[HSE06@PBE] CdZnSSe (space group P3m1, trigonal), neutral Cd antisite on the Zn site (CdZn) (next to 1 S and 3 Se), 32-atom cell: computed widest DOS gap near the Fermi level E_F = 1.575 eV, computed gap between the highest occupied and lowest unoccupied levels = 1.575 eV; vs expt.: Cd0.5Zn0.5S0.5Se0.5 (wurtzite, P63mc): band gap 2.43 eV (film, 300 K, optical transmission)
[r²SCAN] Ta2AsP (space group Imm2), (010) surface, 3.4 Å film: ionization potential (IP) = 4.95 eV
[PBE] cubic BAs (space group F-43m): Voigt–Reuss–Hill shear modulus = 124.9 GPa, E_VRH = 284.8 GPa, elastic constant C11 = 266.3 GPa, elastic constant C12 = 64.72 GPa, elastic constant C44 = 144.1 GPa, VRH Poisson's ratio = 0.140; vs expt.: shear modulus 128 GPa (zinc blende, single crystal, from measured elastic constants), Young's modulus 388 GPa (cubic, single crystal), C11 291 GPa (single crystal, 295 K, picosecond interferometry), C12 76 GPa (single crystal, 295 K, picosecond interferometry), C44 149 GPa (zinc blende, single crystal, 300 K, picosecond ultrasonics with literature bulk modulus), Poisson's ratio 0.22 (cubic)
[PBEsol] In3PAsSb (space group Imm2, orthorhombic), (100) slab, 6.6 Å film (remark: doubtful: it includes the strain energy of another functional's geometry): surface energy σ = 0.59 J/m2
[PBEsol] SiSSe, 2D slab: m_h* (harmonic average over directions) = 0.399 m₀
[LDA] GaAlAsSb (space group R3m, rhombohedral): m_h* (harmonic average over directions) = 0.118 m₀, Voigt–Reuss–Hill shear modulus = 36.40 GPa, E_VRH = 91.89 GPa, elastic constant C11 = 120.5 GPa, elastic constant C12 = 40.27 GPa
[LDA] Nb3Sb (space group P42/mmc, tetragonal), under -2.4% of biaxial strain in the (001) plane: lattice parameter along the a axis = 5.078 angstrom, c-axis length = 5.298 angstrom
[PBE] MgCd2Zn3O6 (space group Cm, monoclinic), neutral O self-interstitial (O_i), 36-atom cell, from the pure elements: defect formation enthalpy ΔH_f = 0.82 eV
[r²SCAN] TaMo (space group Cmmm), (100) surface, 8.1 Å film: work function φ = 3.80 eV
[LDA] BaTiO3 (space group Amm2, orthorhombic): computed widest DOS gap near the Fermi level E_F = 2.034 eV, computed gap between the highest occupied and lowest unoccupied levels = 2.034 eV; vs expt.: BaTiO3 (phase not stated): band gap 3.41 eV (polycrystal, thermal gap extrapolated to 0 K from high-temperature redox enthalpies, high-temperature equilibrium conductivity)
[r²SCAN] GeSiO4 (space group P21): mean atomic volume = 14.4 Å³ per atom
[PBE] TaNbCN (space group Cm, monoclinic): formation energy = -0.73 eV atom⁻¹
[PBE] Sr2CaMoO6 (space group Fm-3m, cubic) (remark: doubtful): electron effective mass m* = 0.88 m₀
[PBEsol] CdZn2O3 (space group R3, rhombohedral), P substitutional on O (PO) (site 2 of 4), 1 in 12: net spin magnetization integrated over the cell = 1 μ_B, largest on-site spin moment = 0.254 μ_B
[r²SCAN] SnGeTe2 (space group Cm, monoclinic), (010) slab, 6.4 Å film: electron affinity (EA) = 4.19 eV
[r²SCAN] TiSi2 (space group Immm), (010) surface, 11.9 Å film: computed electronic band gap = 0.00 eV; vs expt.: bulk TiSi2 (Fddd): band gap 0 eV (a metal, no gap)
[rev-vdW-DF2] CoCrS2Br2 (space group Pmm2, orthorhombic): largest on-site spin moment = 2.763 μ_B
[PBEsol+D3] MgCdZn2O4 (space group Pm, monoclinic), neutral interstitial H atom (H_i), 32-atom cell, from the pure elements (remark: doubtful: it includes the strain energy of another functional's geometry): defect formation enthalpy ΔH_f = 0.16 eV
[PBE] CdSnP2 (space group R3m, rhombohedral), (11-20) slab, 6.3 Å film: work function φ = 5.10 eV
[PBEsol] akimotoite (MgSiO3) (space group R-3, rhombohedral), Li substitutional on Mg (LiMg), 1 in 8: substitution energy E_sub = 3.47 eV
[EAM (force field)] W14TaMo (space group I-42m): mean atomic volume = 16.7 Å³ per atom
[PBEsol] AuAg3 (space group P63/mmc, hexagonal), (0001) slab, 7.1 Å film: work function φ = 4.76 eV
[PBEsol] B11 TiAg, (100) slab, 10.1 Å film: nearest-neighbor distance averaged over all atoms = 2.752 angstrom, distance between the top and bottom atomic planes of the slab = 8.613 angstrom, shortest nearest-neighbor distance = 2.638 angstrom
[PBEsol] Al2AsSb (space group P3m1, trigonal), neutral As self-interstitial (As_i), 48-atom cell: maximum host-atom displacement = 2.290 angstrom
[RPBE] MgSnAs2 (space group R3m, rhombohedral), (11-20) slab, 6.5 Å film: electron affinity (EA) = 4.67 eV
[HSE06] YScInN3 (space group P3m1), (11-20) surface, 8.4 Å film: computed electronic band gap = 1.55 eV
[LDA] BiSb3Te3Se3, 2D slab: ionization potential (IP) = 5.30 eV
[LDA] MoGe2 (space group Pnma), (100) surface, 6.3 Å film: computed electronic band gap = 0.00 eV; vs expt.: bulk MoGe2 (phase not stated): band gap 0 eV (metallic, no gap)
[EAM (force field)] Pt7Au (space group Fm-3m): bulk modulus B_0 = 267 GPa
[TPSS] Ga3TeSe2, sheet (remark: doubtful: it includes the strain energy of another functional's geometry): formation energy = -0.51 eV atom⁻¹
[PBEsol] PtPdSi2 (space group Pmn21, orthorhombic), (010) slab, 11.1 Å film: density of states within about 0.2 eV of the Fermi energy = 0.312 states/eV per atom
[PBE] MoReS2Te2 (space group Imm2, orthorhombic): mean atomic volume = 22.4 Å³ per atom